Simulation summary

Al3P2As(010) surface (Imm2), 5.9 Å slab; r2SCAN; electron affinity: 5.0 eV
AlRu(001) surface (P213), 7.1 Å slab; PBEsol (remark: doubtful: it includes the strain energy of another functional's geometry); surface energy: 2.5 J/m2
Zn6Be2S6TeSe (Pm); PBE; theoretical band gap: 1.0 eV
Zn11Cd (Pmm2), neutral Zn vacancy (site 4 of 7), 24-atom cell, Zn-rich growth conditions; PBE; defect formation energy: 0.2 eV
Ta2CP (P4/mmm); PBEsol; theoretical band gap: 0.0 eV
Ca4Te3Se (Pm-3m); PET-MAD-S 1.6 (machine-learned potential); volume: 31 Å³/atom
MnHf5As4 (C2/m); PBEsol (remark: doubtful: the cell and its end members may not have kept one structure); energy of mixing from Mn3As2 and Hf3As2 in the C2/m structure: -85.49 meV/atom
ZnMgSr4N4(100) surface (Cmmm), 8.1 Å slab; LDA (remark: doubtful: it includes the strain energy of another functional's geometry); surface energy: 0.8 J/m2
GeC3 (P-4m2); PBE; volume: 9 Å³/atom
δ′-NbN (P63/mmc), substitutional C on the N site, 1 of 18 replaced; PBE; density of states within about 0.4 eV of the Fermi level: 0.244 states/eV per atom
AlSc3N4 (R-3m); LDA; theoretical gap between filled and empty levels: 0.055 eV
Co2Zr (Fd-3m), substitutional Hf on the Zr site, with 12.5% hafnium; PBEsol; lattice constant a: 6.793 Å; mean distance from the doped site to its 16 nearest neighbours: 2.840 Å; change in volume per atom: -0.229 %
SrBaH4 (P4/mmm), (101) surface, 14.1 Å film; PBEsol; electron affinity: 2.9 eV
cubic Laves phase Ir2Sr, substitutional Ru on the Ir site, 1 of 16 replaced; PET-OMat-S (machine-learned potential); substitution energy: 0.9 eV
Zn3MgO4(11-20) surface (P3m1), 4.9 Å slab; HSE06@PBE; ionization energy: 7.3 eV
MoSnS2Se2 (P3m1), neutral S-on-Mo antisite (site 1 of 2), calculated in a cell of 36 atoms; LDA; density of states within about 0.4 eV of the Fermi level: 0.307 states/eV per atom
NbZr2N3 (P-3m1), substitutional C on the N site (next to 6 Zr), 1 of 12 replaced; PBEsol; density of states within about 0.4 eV of the Fermi level: 0.346 states/eV per atom
Al2AsP (P-4m2), neutral Al-on-As antisite, 32-atom supercell, referenced to the pure elements; vdW-DF-cx (remark: doubtful: it includes the strain energy of another functional's geometry); defect formation energy: 3.9 eV
rutile HfO2(001) surface, 4.8 Å slab; HSEsol; electron affinity: 1.9 eV; vs measured: HfO2 (phase not stated): electron affinity 2.5 eV
HfMg (P-6m2), (11-20) surface, 9.1 Å film; PBE; work function: 3.5 eV
Co3Ge2 (P-6m2); PBEsol; volume: 13 Å³/atom
MoTiC2 (R-3m); PBEsol; volume: 10 Å³/atom
SnTiSe4 (P2/m), freestanding sheet, 4 ML; rVV10; density of states within about 0.2 eV of the Fermi level: 0.340 states/eV per atom
InNaSe2(11-20) surface (R-3m), 6.0 Å slab; MACE-MPA-0 (machine-learned potential); surface energy: 0.4 J/m2
VTaN2(100) surface (Imm2), 5.8 Å slab; PBEsol (remark: doubtful: it includes the strain energy of another functional's geometry); surface energy: 3.5 J/m2
monoclinic NbInO4(001) surface, 7.7 Å slab; LDA; electron affinity: 4.3 eV
Nb3C2N (P6322); WC (remark: doubtful: it includes the strain energy of another functional's geometry); energy of mixing from NbN and NbC in the P63/mmc structure: -8.945 meV/atom
ZnSiO3 (C2/m), (100) surface, 17.8 Å film; AM05; electron affinity: 4.9 eV
Ga2InSbAs2 (P3m1), neutral Ga self-interstitial, 24-atom supercell, referenced to the pure elements; LDA; defect formation energy: 1.6 eV
Ti2SSe3 (P3m1), substitutional I on the Se site (site 2 of 3), 1 of 12 replaced; PBE+D3(BJ); lattice constant a: 3.464 Å; lattice constant c: 11.85 Å; mean distance from the doped site to its 3 nearest neighbours: 2.776 Å; change in volume per atom: 3.332 %
rock-salt CaSe(001) surface, 5.9 Å slab; PBEsol; theoretical band gap: 2.3 eV; vs measured: bulk CaSe (Fm-3m): band gap 3.85 eV
VTiO4(100) surface (P-421m), 4.6 Å slab; PBEsol; density of states within about 0.2 eV of the Fermi level: 0.380 states/eV per atom; spin polarisation near the Fermi level: 93.20 %; largest spin moment on one atom: 0.855 μB